First-principles data

Crystal  Symmetry  Case  Functional  Calculated minimum direct energy gap [eV]  experiment
trigonal Be3CS  P3m1  -2.4% biaxial strain in the (0001) plane  PBE+D3(BJ)  2.280  -
α-Al2O3  R-3c  -2.4% biaxial strain in the (0001) plane  HSE06@PBE  8.166  unstrained Al2O3 (α, R-3c): band gap 8.8 eV (direct)
HfZr3O8  Pmm2  -  DFT (PBE)  4.250  -
monoclinic ordered SnS1.25Se0.75  Cm  -1.5% uniaxial strain along [010]  DFT-LDA  0.711  unstrained SnS1.25Se0.75 (alloy, P-3m1): optical gap 1.71 eV (300 K, piezoreflectance)